Calculated properties

- Al₂ScLuO₆ [P4/mmm, No. 123]: SevenNet-0 (machine-learned potential) atomic volume 10 Å^3/atom
- MgGeN₂ [R3m, No. 160]: LAK atomic volume 12 Å^3/atom
- ScSbTe₃ [Cc, No. 9]: PBE atomic volume 35 Å^3/atom
- TlAlPAs [P3m1]: PBE atomic volume 26 Å^3/atom
- In₃BiO₆ [R3, No. 146]: BLYP atomic volume 15 Å^3/atom
- Ni₆PtFe [P4/mmm, No. 123], +1% (110) biaxial strain: SevenNet-l3i5 (machine-learned potential) atomic volume 12 Å^3/atom
- Sn₂LaKO₆ [P4/mmm, No. 123]: PBEsol atomic volume 13 Å^3/atom
- L12 Fe3Pt [Pm-3m]: PBEsol atomic volume 12 Å^3/atom [measured: volume 14.49 Å³/atom (diffraction)]
- FeMnBa₂O₆ [P4/mmm, No. 123], +2% (001) biaxial strain: PET-OMat-S (machine-learned potential) atomic volume 13 Å^3/atom
- In₅Ag₇ [Imm2, No. 44]: PBEsol atomic volume 19 Å^3/atom
- Ni₂IrCoSi₄ [Pm, No. 6]: SevenNet-l3i5 (machine-learned potential) atomic volume 13 Å^3/atom
- Br₂Cl₃F₃ [Cm, No. 8], -3.6% [010] uniaxial strain: PBE+D3(BJ) atomic volume 21 Å^3/atom
- Hf2WMoN4 [C2/m], at 1.5 GPa: PET-OMAD-S (machine-learned potential) atomic volume 11 Å^3/atom
- Ti₄C₃N [R-3m, No. 166], -3% (0001) biaxial strain: GFN1-xTB (tight binding) atomic volume 9 Å^3/atom
- Al₂GaInP₄ [P3m1, No. 156], ordered, space group P3m1, 10% unlike pairs: GFN1-xTB (tight binding) atomic volume 23 Å^3/atom
- AlSrS₂F [P4/mmm, No. 123]: revPBE atomic volume 19 Å^3/atom